Computed values

[DFT-r2SCAN] hafnium ruthenium carbide Hf2Ru6C (space group Fm-3m): density of states within about 0.2 eV of the Fermi level = 0.839 states/eV per atom
[PET-OMat-S (machine-learned potential)] roquesite (CuInS2): mean lattice thermal conductivity at 300 K = 7.344 W/(m K), lattice thermal conductivity across the c axis at 300 K = 7.240 W/(m K), lattice thermal conductivity along the c axis at 300 K = 7.553 W/(m K), mean lattice thermal conductivity at 300 K with a single isotope of each element = 7.368 W/(m K) [observed: thermal conductivity 0.037 W/(cm K) (chalcopyrite)]
[DFT (LDA)] Co2Ge2Si (space group P-3m1): density of states within about 0.2 eV of the Fermi level = 0.476 states/eV per atom
[DFT-PBEsol] PbSSeSn (space group Pmm2), ε_biax = +3% in the (100) plane: volume = 27 Å³ per atom
[DFT-r2SCAN] silver cadmium indium selenide AgCd2InSe4 (space group Cm): volume = 28 Å³ per atom
[PET-OMAD-S (machine-learned potential)] ordered Sn0.2Ge0.8 (space group C2/m): highest zone-centre vibration of the computed cell = 269.7 cm⁻¹
[MS1] TiAu2 (space group I4/mmm): volume = 17 Å³ per atom [observed: volume 16.74 Å³/atom (diffraction)]
[DFT-r2SCAN] MgS2TeZn2 (space group Imm2), uniaxial [100] strain of -2.4%, laterally clamped: theoretical band gap = 1.5 eV